Task: estimate the MACE-MPA-0 (machine-learned potential) result for zinc-blende SnGe (biaxial ε∥ = -1.6%, (001) plane).
Answer: V/N 28 A^3/atom

Task: estimate the MACE-MPA-0 (machine-learned potential) result for ZrInN2 (P4/mmm) (1 + 1 superlattice).
Answer: V/N 13 A^3/atom

Q: What does MACE-MPA-0 (machine-learned potential) give for L12 LaPd3 (Pm-3m)?
A: The V/N is 19 A^3/atom.
Experiment gives it a volume of 18.85 Å³/atom (diffraction).

Q: What does WC give for zinc-blende cadmium selenide?
A: The V/N is 28 A^3/atom.
When CdSe (P63mc) is measured, the volume is 28.05 Å³/atom (diffraction).

Q: What does rigid-ion Morse (force field) give for antifluorite lithium oxide (P = 2 GPa)?
A: The V/N is 8 A^3/atom.
In the lab, Li2O (Fm-3m) at ambient pressure shows a volume of 8.23 Å³/atom (diffraction).

Task: estimate the DFT (PBE) result for hcp yttrium (P6₃/mmc, #194) (biaxial ε∥ = -0.75%, (112̄0) plane).
Answer: V/N 33 A^3/atom
When unstrained Y (P63/mmc) is measured, the volume is 33.79 Å³/atom (diffraction).

Q: What does PBE+D3(BJ) give for In3Sn (I4/mmm)?
A: The V/N is 27 A^3/atom.

Q: What does DFT (PBEsol) give for Zn₃Au (Fm3̄m, #225)?
A: The V/N is 15 A^3/atom.
When Zn3Au (Pm-3n) is measured, the volume is 15.43 Å³/atom (diffraction).

Q: What does DFT (PBEsol) give for rock-salt calcium sulfide (P = 2 GPa)?
A: The V/N is 22 A^3/atom.
Measurements on CaS (Fm-3m) at ambient pressure find a volume of 23.03 Å³/atom (diffraction).

Q: What does PET-OMAD-S (machine-learned potential) give for C-type lutetium pyrosilicate?
A: The V/N is 13 A^3/atom.
As measured, Lu2Si2O7 (C2/m) has a volume of 12.51 Å³/atom (293 K, diffraction).

Q: What does Tersoff (force field) give for zinc oxide (biaxial ε∥ = -1%, (0001) plane)?
A: The V/N is 12 A^3/atom.
As measured, unstrained ZnO (P63mc) has a volume of 11.80 Å³/atom (diffraction).

Q: What does PET-MAD-S 1.6 (machine-learned potential) give for rock-salt magnesium sulfide?
A: The V/N is 18 A^3/atom.
As measured, it has a volume of 17.61 Å³/atom (diffraction).

Task: estimate the DFT (PBEsol) result for TaW2Cu (F-43m).
Answer: V/N 15 A^3/atom

Task: estimate the r2SCAN meta-GGA result for hcp magnesium (P6₃/mmc, #194).
Answer: V/N 23 A^3/atom
Measurements on it find a volume of 23.79 Å³/atom (diffraction).

Task: estimate the DFT (PBEsol) result for ScInN₂ (R3̄m, #166).
Answer: V/N 12 A^3/atom

Task: estimate the WC result for copper dialuminide (P4/mmm, #123).
Answer: V/N 16 A^3/atom
Measurements on CuAl2 (I4/mcm) find a volume of 14.96 Å³/atom (diffraction).

Task: estimate the AM05 result for zinc-blende ZnS (F-43m) (-0.5% uniaxial strain along [111]).
Answer: V/N 19 A^3/atom
As measured, unstrained ZnS (F-43m) has a volume of 20.51 Å³/atom (diffraction).

Q: What does DFT-LDA give for YCuAs₂ (P4/nmm, #129)?
A: The V/N is 18 A^3/atom.
Experiment gives it a volume of 18.67 Å³/atom (293 K, diffraction).

Task: estimate the DFT (PBEsol) result for Li₂PtAl (F4̄3m, #216).
Answer: V/N 13 A^3/atom
Experimentally, it has a volume of 13.47 Å³/atom (diffraction).

Task: estimate the PET-OMAD-S (machine-learned potential) result for antifluorite potassium oxide (Fm3̄m, #225).
Answer: V/N 21 A^3/atom
Measurements on it find a volume of 22.22 Å³/atom (diffraction).

Task: estimate the DFT (PBEsol) result for TiMo (Pm-3m).
Answer: V/N 15 A^3/atom

Q: What does DFT (PBEsol) give for clausthalite (lead selenide) (P = 8 GPa)?
A: The V/N is 25 A^3/atom.
Experimentally, PbSe (Fm-3m) at ambient pressure has a volume of 28.71 Å³/atom (diffraction).

Q: What does DFT-LDA give for perovskite potassium zinc fluoride?
A: The V/N is 13 A^3/atom.
In the lab, it shows a volume of 13.29 Å³/atom (diffraction).

Task: estimate the PET-OMat-S+D3(BJ) (machine-learned potential) result for elpasolite cesium sodium bismuth chloride.
Answer: V/N 32 A^3/atom
Experiment gives it a volume of 31.87 Å³/atom (298 K, diffraction).

Task: estimate the DFT (PBEsol) result for O3-NaRhO₂ (biaxial ε∥ = +1%, (112̄0) plane).
Answer: V/N 11 A^3/atom
Experimentally, unstrained NaRhO2 (R-3m) has a volume of 10.75 Å³/atom (diffraction).

Q: What does WC give for beta-tin silicon (I4₁/amd, #141)?
A: The V/N is 15 A^3/atom.
When Si (Fd-3m) is measured, the volume is 20.02 Å³/atom (298 K, diffraction).

Task: estimate the DFT (PBE) result for NbSiAs (P4/nmm) (-1.2% biaxial strain in the (001) plane).
Answer: V/N 16 A^3/atom
In the lab, unstrained NbSiAs (P4/nmm) shows a volume of 16.04 Å³/atom (diffraction).

Q: What does r2SCAN meta-GGA give for NaN3 (R-3m) (at 1.5 GPa)?
A: The V/N is 14 A^3/atom.

Task: estimate the DFT-LDA result for BeHgS₂ (P4̄m2, #115).
Answer: V/N 19 A^3/atom

Q: What does DFT (PBEsol) give for TaMoC2 (P-3m1)?
A: The V/N is 11 A^3/atom.

Task: estimate the DFT (PBEsol) result for fluorite-type lutetium dihydride (P = 8 GPa).
Answer: V/N 9 A^3/atom
Measurements on LuH2 (Fm-3m) at ambient pressure find a volume of 10.62 Å³/atom (diffraction).

Q: What does r2SCAN meta-GGA give for SrMg2Sb2 (P-3m1)?
A: The V/N is 30 A^3/atom.
As measured, it has a volume of 29.96 Å³/atom (diffraction).